Calculated properties

Crystal  Space group  System  Theory  Remark  Result  measured
CaIrCoSi$_2$(100) surface  I-4m2  film thickness 7.9 Å  DFT-LDA  -  work function Φ 4.4 eV  -
AlB2-type YB$_2$  -  -  vdW-DF-C09  -  volume per atom 12 Å³ per atom  volume = 11.98 Å³/atom (diffraction)
IrPd2AgO6  R3  -  MS1  -  electronic density of states near the Fermi level (within about 0.4 eV) 0.561 states/eV per atom  -
Y$_2$NiZnO$_6$(11-20) surface  R-3  film thickness 5.4 Å  vdW-DF2  doubtful: it includes the strain energy of another functional's geometry  surface energy σ 0.9 J m-2  -
TiBr$_2$  C2/m  2D slab, 4-layer stack  r²SCAN+rVV10+SOC  -  E$_{vac}$ − E$_{CBM}$ 4.2 eV  -
Mn$_3$BeSe$_4$  P-43m  -  DFT (PBEsol)  not the ground state  ΔH$_f$ -0.3 eV/atom  -
Mg$_2$YAs$_2$(10-11) surface  P-3m1  film thickness 13.1 Å  HSEsol  -  electronic density of states near the Fermi level (within about 0.2 eV) 0.282 states/eV per atom  -
MoIr$_2$(100) surface  Pnma  film thickness 4.8 Å  MACE-MPA-0 (machine-learned potential)  -  surface energy σ 2.7 J m-2  -